Nb8FeRh23 (P4/mmm); r²SCAN; atomic volume 14.4 Å3/atom
Cu2CdGeTe2Se2 (C2), (100) surface; r2SCAN+rVV10 (remark: may be polar); E_surf 0.84 J/m2
Sc24CrSe24S23 (P1); r²SCAN (remark: the magnetic order is undecided); magnetic moment 0.05 Bohr magnetons per atom
Mg2V3O8 (P63mc); r2SCAN+U (remark: the magnetic order is undecided); largest atomic magnetic moment 0.81 μB; magnetization 0.26 T; magnetic energy difference ΔE = E_other − EFM (lowest-energy other order) 0.0 meV per magnetic atom
cubic Co2NbSn; r²SCAN; largest atomic magnetic moment 1.45 μB; magnetization 0.60 T; magnitude of the spin polarisation of the Fermi-level density of states 93 %; magnetic energy difference ΔE = E_other − EFM (lowest-energy other order) 85 meV per magnetic atom [expt.: saturation moment per atom 0.13 μB (L2_1)]
Hf3Zr2N4 (C2/m), (31-2) facet; r²SCAN; E_surf 1.63 J/m2
KInO (C2/m); HSE06; calculated band gap 0.93 eV
In31PTe32S16 (Cm); mBJ; calculated Eg (mBJ) 1.15 eV
ScNiSn (P-62c); r²SCAN; density 7.01 g/cm³; signed distance to the hull of all other phases (positive above) -4 meV per atom; E_coh 4.63 eV atom⁻¹; N(EF) 0.38 per eV per atom
ordered Cd0.125Zn0.875InPS (P1), (111) facet; r²SCAN; E_surf 0.69 J/m2
lead(II) oxide (PbO) (P4/nmm); HSE06; calculated direct band gap 2.97 eV; calculated band gap including spin-orbit coupling 2.19 eV [expt.: smallest direct gap 2.84 eV (300 K, optical absorption), band gap 1.96 eV (α, direct)]
LuScO2I2 (Pmm2); r2SCAN+rVV10; atomic volume 24.3 Å3/atom
Be16Si15CAs16P16 (P1); r2SCANh; magnetic moment 0.00 Bohr magnetons per atom
strontium metatantalate (SrTa2O6) (Pnma); HSE06; magnetic moment 0.00 Bohr magnetons per atom
SiB3 (Imma); HSE06; calculated direct band gap 2.20 eV [expt.: band gap 2.0 eV (diffuse reflectance)]
La4Ti5Si4O22 (C2/m); r²SCAN; shear modulus of elasticity 77 GPa; elastic modulus 199 GPa
Hf8Nb24C31O (Pm-3m), non-spin-polarized; r²SCAN; density 9.09 g/cm³; E_coh 7.74 eV atom⁻¹; N(EF) 0.36 per eV per atom
cubic pyrochlore cadmium pyroniobate; r²SCAN; density 6.19 g/cm³; signed distance to the hull of all other phases (positive above) 12 meV per atom; E_coh 5.50 eV atom⁻¹ [expt.: density 6.2 g/cm³ (cubic)]
Sn3Te2Se (P-3m1), (10-12) facet; r2SCAN+rVV10; E_surf 0.34 J/m2
Ba3Ta2O7 (I4/mmm), (001) surface; r2SCAN+rVV10; E_vac − EF 2.60 eV
CoThCl (R-3m); r2SCAN+rVV10; formation enthalpy -1.15 eV atom⁻¹
Ir7WN16 (P1); r²SCAN; density 13.09 g/cm³; signed distance to the hull of all other phases (positive above) 379 meV per atom; E_coh 5.30 eV atom⁻¹
Ca3SbBO3 (P63/mmc); HSE06; formation enthalpy -2.47 eV atom⁻¹
KNaSmNbO5 (P4/nmm); TASK (remark: 4f levels left out); calculated band gap 4.84 eV
ordered CuInSe1.5S0.5 (C2), (110) facet; r2SCAN+rVV10; E_vac − E_CBM (semilocal DFT) 4.87 eV; E_vac − E_VBM (semilocal DFT) 5.14 eV
Hf2Nb2Rh (I4/mmm), Mn at infinite dilution; r²SCAN; Mn solution enthalpy 0.05 eV; solution energy of Mn at the solubility limit 0.34 eV; volume change per Mn solute atom 2.5 Å³
AgMg2InSe4 (Cm); r²SCAN; formation enthalpy -0.98 eV atom⁻¹
MnGaGe (P4/nmm); r2SCAN+rVV10; density 6.98 g/cm³; signed distance to the hull of all other phases (positive above) 33 meV per atom; E_coh 3.66 eV atom⁻¹; N(EF) 0.37 per eV per atom
RhSn2 (Cmce); r2SCAN+rVV10; bulk modulus B0 122 GPa
BiInO2 (P63/mmc); HSE06; density 8.88 g/cm³; signed distance to the hull of all other phases (positive above) 84 meV per atom
Ta2Ni7 (C2/m), (100) facet, non-spin-polarized; r²SCAN; E_surf 2.68 J/m2
β-gallium(II) sulfide (P63/mmc); rVV10; mean specific surface energy of the Wulff polyhedron 0.36 J/m2; area fraction of the dominant facet family in the Wulff shape 57 %; Wulff shape flatness 4.65; elongation of the equilibrium crystal shape 1; equilibrium crystal shape (ECS) sphericity Ψ 0.65; energy of formation of a 5 nm nanocrystal -0.579 eV atom⁻¹